Simulation summary

At the DFT (PBE) level, cubic GaAs shows a density of 5.068 g/cm³, a mean distance to the nearest neighbour of 2.488 Å and a mean distance from Ga to its 4 nearest neighbours of 2.488 Å. Experiment gives GaAs (F-43m) a density of 5.316 g/cm³ (zincblende, 300 K). According to DFT (r2SCAN), a thin film exposing the (0001) face of Ce$_{2}$O$_{3}$ (thickness ≈ 12 Å) has a density of states within about 0.2 eV of the Fermi level of 1.426 states/eV per atom, a spin polarisation near the Fermi level of 100 % and a largest spin moment on one atom of 0.948 μB. According to r2SCAN+D3(BJ), Bi substituting for Te (site 4 of 5) in In2Sb2SeTe5 [Cm] (10% Bi) has a density of states within about 0.4 eV of the Fermi level of 0.300 states/eV per atom. According to DFT (LDA), In substituting for Si in diamond cubic Si [Fd-3m] (1 in 54) (remark: doubtful) has a net spin moment of the cell of 0.194 μB and a largest spin moment on one atom of 0.024 μB. At the DFT (PBE) level, ordered In$_{0.5}$Ga$_{0.5}$Se$_{0.5}$Te$_{0.5}$(100) surface [C2] (8.4 Å thick film) shows a theoretical smallest direct gap of 1.115 eV. According to DFT (PBE), wurtzite InN has a volume of 16.1 Å³/atom. In the lab, it shows a volume of 15.39 Å³/atom (diffraction). At the r2SCAN+rVV10 level, rock-salt AgCl(110) surface [Fm$\bar{3}$m] (15.4 Å thick film) shows an ionization energy of 5.70 eV. As measured, AgCl (Fm-3m) has an ionisation energy of 6 eV (photoemission threshold). At the DFT (PBEsol) level, a 2D sheet of ordered W$_{0.5}$Mo$_{0.5}$Te$_{2}$ [C2/m] (2-layer stack) shows an ionization energy of 4.73 eV. At the DFT (PBEsol) level, ferroelectric LiTaO$_{3}$(11$\bar{2}$0) surface [R3c] (10.3 Å thick film) shows a theoretical band gap of 3.46 eV. In experiments on bulk LiTaO3 (R3c), the band gap is 4.7 eV. According to DFT (PBEsol), KFe$_{2}$As$_{2}$(101) surface [I4/mmm] (3.6 Å thick film) has a density of states within about 0.2 eV of the Fermi level of 0.621 states/eV per atom and a spin polarisation near the Fermi level of -72.69 %. At the r2SCAN+D3(BJ)-ATM level, Sc$_{3}$In$_{4}$GaBAl$_{3}$N$_{12}$ [P3] shows a volume of 12.5 Å³/atom. According to PBE+D3(BJ), trigonal Se [P3221] has a hole mass (harmonic mean over directions) of 0.224 m_e. When Se (P3221) is measured, the hole mass is 1.4 m_e (trigonal, density-of-states).